Calculated properties

## Ba2NiTe3O12 (R-3m, no. 166)
r²SCAN+U results
energy above hull: 52 meV/atom
density: 5.81 g/cm³
formation energy with spin-orbit coupling: -1.707 eV/atom

## spinel magnesium cobaltite
r²SCAN+U results
isochoric specific heat at 298 K: 0.566 J/(g K)

## Ti(PO4)F (C2/c, no. 15), conduction electrons
r²SCAN with spin–orbit coupling results
Seebeck coefficient at 300 K (doping 1e+18 per cm³): -685 μV/K
Seebeck coefficient at 300 K (doping 1e+19 per cm³): -487 μV/K
Seebeck coefficient at 300 K (doping 1e+20 per cm³): -293 μV/K
Seebeck coefficient at 300 K (doping 1e+21 per cm³): -123 μV/K

## ordered Mg0.25Cd0.25Zn0.5O (I-42m, no. 121), conduction electrons
r²SCAN with spin–orbit coupling results
highest power factor over relaxation time (300 K): 1.9 ×10¹⁰ W/(m K² s)
highest power factor over relaxation time (600 K): 5.3 ×10¹⁰ W/(m K² s)
highest power factor over relaxation time (900 K): 9.6 ×10¹⁰ W/(m K² s)

## KAg2SbS4 (I-42m, no. 121)
r²SCAN+rVV10 results
formation energy: -0.5 eV per atom

## Ba2LaRuO6 (R-3, no. 148)
r2SCAN results
highest phonon frequency: 739 cm-1
mean phonon frequency: 270 cm-1
Debye temperature of the mean phonon frequency: 518 K
widest phonon gap: 122 cm-1
zero point energy: 50.2 meV/atom
isochoric specific heat at 298 K: 0.344 J/(g K)

## Mo5B2P (I4/mcm, no. 140)
r2SCAN results
highest phonon frequency: 605 cm-1
mean phonon frequency: 285 cm-1
Debye temperature of the mean phonon frequency: 546 K
widest phonon gap: 116 cm-1
zero point energy: 53.0 meV/atom
isochoric specific heat at 298 K: 0.313 J/(g K)
measured: Debye temperature = 501 K (tetragonal Cr5B3 type, ceramic, calorimetric, heat capacity)

## In6TeO12 (R-3), electrons
HSE06 with spin–orbit coupling results
Seebeck coefficient at 600 K (doping 1e+18 per cm³): -393 μV/K
Seebeck coefficient at 600 K (doping 1e+19 per cm³): -204 μV/K
Seebeck coefficient at 600 K (doping 1e+20 per cm³): -65 μV/K